DFT results

hexagonal NiTe by r2SCAN => atomic volume 18 A^3/atom [measured: volume = 18.15 Å³/atom (diffraction)]
Al3InP4 (space group P-43m) by r2SCAN (remark: no self-trapped carrier was found) => self-trapping energy E_ST of a hole 0.00 eV
AlGaLu2O6 (space group P2_1/c) by HSE06 => high-frequency dielectric constant 3.83, lowest zone-centre optical mode frequency 87 cm^-1, highest optical phonon frequency for q → 0 including the nonanalytic term 720 cm^-1
HgS4Zn3 (space group Pmn2_1), (230) face by r2SCAN => surface formation energy 0.4 J/m2
C2Hf2N2ScZr (space group R-3m) by r2SCAN => ρ_calc 9.31 g/cc, decomposition energy (negative if stable) 7 meV atom⁻¹, atomisation energy per atom 7.53 eV/atom, density of states at the Fermi level 0.13 per eV per atom
CuTe4ThY (space group P2/m) by HSE06 => calculated smallest direct band-gap energy E_g,dir 1.47 eV, calculated band gap with SOC 1.18 eV
GaAl7Sb8 (space group P3m1) by HSE06 => calculated band gap with SOC 1.08 eV
ZnGa4As4S (space group R3m) by the study of doping limits (r²SCAN, against HSE06's band edges) => n-type doping limit (E_CBM − E_F) 0.38 eV, p-type Fermi-level pinning energy above the valence-band maximum -0.38 eV, lesser of the p-type doping limit above E_V and the n-type doping limit below E_C -0.38 eV
InNdPt4 (space group F-43m) by r2SCAN => bulk modulus 170 GPa
In5Ga3O12 (space group P63/mmc), (21-30) surface by r2SCAN => surface formation energy 1.6 J/m2
In2SeS (space group P3m1) by HSE06 => calculated electronic band gap 1.1 eV
MnN18Nb35 (space group Cm) by r2SCAN => magnetic moment per atom 0.0 μB per atom
Ag2KO4V (space group I4/mcm) by HSE06 => calculated electronic band gap 3.1 eV
AgNiO4V (space group R-3) by r²SCAN+rVV10 => area-weighted mean surface energy from the Wulff construction 0.71 J/m2, Wulff area ratio A_{hkl}/A_total for the dominant form 48 %, degree of flatness of the equilibrium particle shape 1.18, elongation of the equilibrium crystal habit 1, Wulff shape sphericity Ψ 0.89, formation energy of a 5 nm nanoparticle -1.601 eV/atom
HfS2 (space group Fd-3m) by r²SCAN+D4 => ρ_calc 5.88 g/cc, decomposition energy (negative if stable) 9 meV atom⁻¹ [measured: HfS2 (hexagonal, P-3m1): density = 6.03 g/cm³ (theoretical density)]
Al8Cl8O7 (space group Cmm2) by r²SCAN+rVV10 => magnetic moment per atom 0.0 μB per atom